Simulation summary

Compound & Symmetry & Case & Theory & Remark & Result & lab value \\
\hline
cubic inverse perovskite Ca$_3$GeO & - & Ba incorporated on the Ca sublattice, substituted fraction x = 1/21 & HSE12s & - & calculated largest E$_g$ near the Fermi energy 0.338 eV; calculated HOMO-LUMO energy gap ΔE$_{HL}$ 0.338 eV & undoped Ca3GeO (Imma): band gap = 0.8 eV (powder, diffuse reflectance) \\
C15b MgLaNi$_4$ & - & - & DFT-LDA & - & density of states N(E) averaged over approximately E$_F$ ± 0.4 eV 0.896 states/eV per atom & - \\
TiRu2Ge & Fm-3m & (110) surface, 4.3 Å film & r2SCAN meta-GGA & - & surface energy 2.29 J/m² & - \\
CaPd$_3$Au$_2$ intermetallic & R$\bar{3}$m & (0001) slab, 14.0 Å slab & AM05 & doubtful: it includes the strain energy of another functional's geometry & surface energy 1.19 J/m² & - \\
potassium barium mercury antimonide KBaHgSb & F$\bar{4}$3m & - & HSE06 hybrid DFT & - & a-axis lattice constant 8.346 Å; density 5.699 g/cm3; nearest-neighbor distance averaged over all atoms 3.614 Å; average distance from Sb to its 8 nearest neighbors 3.614 Å & - \\
Ni2InSn3 & P42/mcm & - & HSE06 hybrid DFT & - & calculated bandgap 0.00 eV & - \\
scandium sulfide Sc$_2$S$_3$ & R$\bar{3}$c & - & r²SCAN+rVV10 & - & calculated smallest valence-to-conduction band gap at the same k-point 2.050 eV & Sc2S3 (Fddd): band gap = 2.8 eV \\
Ta4MoSe10 & Cm & Nb substituting for Ta (site 3 of 4), 1 in 12 & r²SCAN+D3(BJ) & - & substitutional energy -0.18 eV & - \\
SrInBi$_2$ intermetallic & P4/mmm & neutral Sr self-interstitial, periodic cell with 32 atoms & r2SCAN meta-GGA & - & density of states N(E) averaged over approximately E$_F$ ± 0.4 eV 0.416 states/eV per atom & - \\
Pt$_3$In intermetallic & P6$_3$/mmc & neutral Pt antisite on the In site, 24-atom supercell, In-rich conditions & r2SCAN meta-GGA & - & E$_f$ 2.70 eV & - \\
CrB-type ZrSi & - & Mn incorporated on the Si sublattice, substituted fraction x = 1/12 & SevenNet-0 (machine-learned potential) & - & substitutional energy 1.51 eV & - \\
Hf3CP & Cmcm & - & r2SCAN meta-GGA & - & density of states N(E) averaged over approximately E$_F$ ± 0.4 eV 0.343 states/eV per atom & - \\
In$_2$Al$_3$P$_2$As$_3$ & Imm2 & neutral As antisite on the P site (next to 4 Al), 30-atom cell, chemical potentials of the pure elements & HSE06 hybrid DFT & doubtful: it includes the strain energy of another functional's geometry & E$_f$ 0.08 eV & - \\
Ag$_2$In$_3$Sn$_3$ intermetallic & C222 & - & HSE06 hybrid DFT & - & calculated bandgap 0.00 eV & - \\
CsAsF4 & C2 & - & HSE06 hybrid DFT & - & shortest interatomic contact 1.751 Å & - \\
barium palladium gallium antimonide BaPd$_2$GaSb & P4/nmm & (1 0 0) slab, 9.3 Å slab & HSE06 hybrid DFT & - & calculated bandgap 0.00 eV & - \\